Simulation summary

| formula | symmetry | system | functional | volume [Å^3/atom] | experiment |
|---|---|---|---|---|---|
| WCo5 | Cmmm | - | TM | 11.1 | - |
| cubic CsNa2Bi | Fm-3m | - | PBEsol | 33.5 | - |
| antiperovskite Sr3GeO | Pnma | - | PET-OMat-S+D3(BJ) (machine-learned potential) | 25.5 | volume 25.73 Å³/atom (diffraction) |
| orthorhombic SrV10O15 | Cmce | uniaxial [010] strain of +3% | r2SCAN | 10.5 | unstrained SrV10O15 (Cmce): volume 10.29 Å³/atom (diffraction) |
| cubic Cd3In | Pm-3m | +2.4% biaxial strain parallel to (001) | r2SCAN-L | 23.8 | - |
| trigonal B6P2AsSb3 | P3m1 | - | SevenNet-l3i5 (machine-learned potential) | 15.0 | - |
| monoclinic ClBr | P21/c | - | rev-vdW-DF2 | 31.4 | - |
| cubic NpIn3 | Pm-3m | - | HSE06 | 24.8 | - |
| tetragonal ordered Sr0.5Ca0.5Au2Sn2 | P4mm | - | PBEsol | 24.1 | - |
| cubic TaRuCoGa | F-43m | +1% biaxial strain parallel to (111) | OFR2 | 13.9 | - |
| Ag3In | I4/mmm | - | mBEEF | 18.4 | Ag3In (Pm-3m): volume 17.79 Å³/atom (diffraction) |
| cubic ScIr2Cd | Fm-3m | - | PBEsol | 16.1 | - |
| orthorhombic LiMnO4 | Cmcm | - | PBEsol | 11.9 | volume 12.27 Å³/atom (diffraction) |
| Ag3PtCu2Al10 | Amm2 | - | PET-MAD-S 1.6 (machine-learned potential) | 15.2 | - |
| In2O3 | Cmc21 | -3% biaxial strain in the (001) plane | PBEsol | 18.5 | unstrained In2O3 (R-3c): volume 12.61 Å³/atom (diffraction) |
| MoPd4 | I4/m | - | r2SCAN | 14.9 | - |